DFT (PBE) gives Mn2CoNi [Pmmm] an electronic density of states near the Fermi level (within about 0.4 eV) of 1.283 states/eV per atom, a largest atomic spin magnetic moment of 2.464 μ_B and a spin polarization near the Fermi level of -1.17 %. DFT (PBEsol) predicts that full-Heusler Co2FeGe has an E_form of -0.19 eV/atom. When Co2FeGe (Fm-3m) is measured, the formation enthalpy is -46.39 kJ/mol (powder, 298 K, high-temperature direct synthesis calorimetry). PET-MAD-S 1.6+D3(BJ) (machine-learned potential) gives ZnMgTe2 [No. 115] an E_form of -0.80 eV/atom. DFT (r2SCAN) predicts that GaIn2Sc2N5 [No. 160] has a mh* (harmonic average over directions) of 0.471 m₀. SCAN predicts that cubic ZrPbO3 (remark: doubtful) has a mh* (harmonic average over directions) of 1.587 m₀. HSE06@PBE gives YGe2SbTe5 [No. 156] (P3m1 atomic arrangement with 20% mixed pairs) a computed energy gap of 0.78 eV. DFT (LDA) predicts that AlGa3Sb4 [No. 160] (remark: doubtful: the gap is so narrow that the bands may be inverted) has a mh* (harmonic average over directions) of 0.047 m₀. DFT (PBE) predicts that Fe21Hf2C6 [No. 225] has an E_form of -0.05 eV/atom. DFT (r2SCAN) predicts that an isolated sheet of HfTe5 (biaxial in-plane strain ε = +1.5%) has a strain energy per atom of 4.485 meV/atom and an average in-plane stress σ2D (+ tensile, − compressive) of 1.028 N/m. DFT (PBEsol) predicts that Ta2CaSrO6 [No. 123] (pressurized to 8 GPa) has a lattice constant a of 3.956 angstrom, a lattice constant c of 7.911 angstrom, a crystallographic density Dx of 7.853 g cm⁻³, an avg. NN distance rNN of 2.137 angstrom and an average distance from the Ta site to its 6 nearest neighbors of 1.978 angstrom. HSE06@PBE predicts that Ga8Te2Se5S [No. 156] has a computed energy gap of 1.02 eV. vdW-DF-C09 predicts that RuScGe [No. 189] has an E_form of -0.82 eV/atom.